First-principles data

Measurements on TaN (P6/mmm) find a volume of 11.31 Å³/atom (diffraction). We ran PET-OMAD-S (machine-learned potential) on rock-salt TaN and found that its mean atomic volume is 10.5 A^3/atom.
We ran rVV10 on ordered W0.25Mo0.75S2 (P-6m2) ((0001)-plane biaxial strain: -2.4%) and found that its mean atomic volume is 17.9 A^3/atom.
We ran mBJ on the strontium lead zirconium oxide SrPb2Zr3O9 (Amm2) (remark: doubtful) and found that its directionally averaged hole effective mass (harmonic mean) is 1.964 m₀.
When unstrained CuAlS2 (I-42d) is measured, the electron mass is 0.12 m_e (single crystal, exciton reflectivity analysis). We ran PBE+D3(BJ) on chalcopyrite CuAlS2 (I-42d) (+4.5% uniaxial strain along [100]) and found that its average electron effective mass is 0.20 m₀.
When ordered KCl0.5Br0.5 (R-3m) is calculated with GW (G0W0 from PBE), the computed E_g (direct) is 7.203 eV.
When Li2ZrMoO6 (R3) is calculated with mBJ, the computed E_g is 3.28 eV.
We ran HSE06@PBE on GaAl2BN4 (Cm) and found that its computed E_g is 4.39 eV.
We ran DFT (r2SCAN) on spinel Mg2VO4 (opposite spins on successive (001) layers) and found that its mean atomic volume is 10.3 A^3/atom.
When InBSb2 (P-4m2) (+3% uniaxial strain along [001], other dimensions held) is calculated with DFT (r2SCAN) (remark: doubtful), the electronic density of states near the Fermi level (within about 0.2 eV) is 0.096 states/eV per atom.
We ran PBE+D3 on the cadmium lead oxide CdPb3O4 (P4mm) and found that its average electron effective mass is 0.48 m₀.
We ran DFT (r2SCAN) on Hf3Ti3N4O6 (Cm) (-1.2% biaxial strain in the (001) plane) (remark: doubtful) and found that its E(ε) − E(0) is 5.113 meV per atom.
When unstrained NaMgAs (P4/nmm) is measured, the volume is 23.26 Å³/atom (diffraction). We ran revPBE+D3(BJ) on NaMgAs (P4/nmm) (+2.4% biaxial strain in the (001) plane) and found that its mean atomic volume is 22.3 A^3/atom.